Calculated properties

[r2SCAN+U] BeCo₄O₅ (I-4m2): volume per atom = 10.7 Å³ per atom
[r2SCAN+U] Co₂F₇ (P-1): calculated smallest valence-to-conduction band separation at the same k-point = 1.08 eV
[DFT-r2SCAN] Ba₂IBrF₂ (P4mm): crystal density = 5.21 g cm⁻³, decomposition energy ΔE_d (compound minus competing phases) = 10 meV/atom, energy of cohesion = 4.71 eV per atom
[DFT-r2SCAN] ZrMn₃FePt₅ (Pm): formation energy from the elements = -0.72 eV per atom
[DFT-r2SCAN] BaSi2B2O8 (Pnma): volume per atom = 11.7 Å³ per atom; vs observed: volume = 11.57 Å³/atom (diffraction)
[DFT-PBE] LiB₇ (Cmmm): net spin moment = 0.00 μB/atom
[DFT-r2SCAN] Co₂NbSi (Fm-3m): crystal density = 7.90 g cm⁻³, energy of cohesion = 5.50 eV per atom, DOS at E_F = 0.296 per eV per atom
[DFT-r2SCAN] Yb₂Pb (P6₃/mmc): incompressibility = 41 GPa
[DFT-r2SCAN] Mg2Ru5Sb3 (R-3m): crystal density = 9.78 g cm⁻³, decomposition energy ΔE_d (compound minus competing phases) = 53 meV/atom, energy of cohesion = 4.46 eV per atom, DOS at E_F = 0.22 per eV per atom
[r2SCAN+U] LiUOsO₆ (R3): crystal density = 7.90 g cm⁻³
[DFT-r2SCAN] TlUO₃Cl (P2₁/m): volume per atom = 20.8 Å³ per atom
[DFT-r2SCAN] beta-ZrNBr: volume per atom = 19.4 Å³ per atom; vs observed: ZrNBr (Pmmn): volume = 21.37 Å³/atom (diffraction)
[r2SCAN+U+rVV10] Tl₂V₂Br₅F (P-1): volume per atom = 26.8 Å³ per atom
[DFT-r2SCAN] Mn2Al3Si2 (I4/mmm): volume per atom = 12.4 Å³ per atom
[r2SCAN+rVV10] Li2AgBiI6 (C2): volume per atom = 35.6 Å³ per atom
[DFT-r2SCAN] CoBeP (F-43m) (remark: the magnetic order is undecided): maximum local moment m_max = 0.22 μ_B, saturation magnetisation μ_0M_s = 0.00 T, absolute spin polarisation at the Fermi level = 0.0 %, E(lowest non-FM order) − E(FM) = -0.6 meV per magnetic atom
[DFT-HSE06] Li₃Al₃O₂(CN₂)₄ (P-3m1): calculated smallest valence-to-conduction band separation at the same k-point = 5.32 eV
[DFT-PBE] SrZrMoO₆ (P2₁2₁2): volume per atom = 14.2 Å³ per atom
[r2SCAN+rVV10] Pd2MnSn (Fm-3m): formation energy from the elements = -0.55 eV per atom
[DFT-r2SCAN] ordered PtTe₀.₅Se₁.₅ (P3m1): crystal density = 8.58 g cm⁻³, decomposition energy ΔE_d (compound minus competing phases) = 24 meV/atom, energy of cohesion = 3.96 eV per atom
[AFQMC on cohesion (against r2SCAN)] Be₂SiON₂ (Cmc2₁): change in cohesive energy on going from DFT to auxiliary-field QMC = -0.03 eV per atom
[PBEsol against the same mixture] Nb3Ni2Si (Fd-3m), compare: mixture: ΔE vs. competing-phase mixture (PBEsol) = 47 meV/atom
[HSE06+D3] Ba3Lu2Au2O5 (I4/mmm): net spin moment = 0.00 μB/atom
[DFT-r2SCAN] CsNaO (Cmcm): formation energy from the elements = -1.04 eV per atom
[DFT-HSE06] WSe₂ (P-6m2): calculated smallest valence-to-conduction band separation at the same k-point = 2.00 eV; vs observed: WSe2 (2H, P63/mmc): smallest direct gap = 1.71 eV (77 K, A exciton transition energy, exciton binding not added)
[DFT-r2SCAN] Ba₂ScPaO₆ (Fm-3m): B (hydrostatic compression) = 139 GPa, highest zone-centre vibrational wavenumber excluding the longitudinal-optical (LO) shift = 777 cm^-1
[r2SCAN+rVV10] KCaI₃ (Cmcm): crystal density = 3.87 g cm⁻³, decomposition energy ΔE_d (compound minus competing phases) = -10 meV/atom, energy of cohesion = 3.28 eV per atom; vs observed: density = 3.81 g/cm³
[DFT-r2SCAN] Tl2SnS3 (P21/m), element: Sn: site-to-site spread in ¹¹⁹Sn isomer shift (δ_max − δ_min) = 0.00 mm/s, ¹¹⁹Sn QS = 0.34 mm/s
[PBEsol+U+V] Ca₄FeO₅ (Cm), element: Fe: mean linear-response U = 6.57 eV, average intersite interaction V with the ligands from linear-response theory = 0.74 eV, d character of the VBM (PBEsol+U+V) = 25 %
[r2SCAN+rVV10] cubic perovskite AgMgF₃: volume per atom = 11.8 Å³ per atom
[DFT-r2SCAN] antiperovskite Ni3CdC (Pm-3m): calculated E_gap = 0.00 eV; vs observed: band gap = 0 eV (cubic anti-perovskite, a metal, no gap)
[DFT-r2SCAN] Rb₂HfZr₃O₉ (P2₁/m): formation energy from the elements = -3.30 eV per atom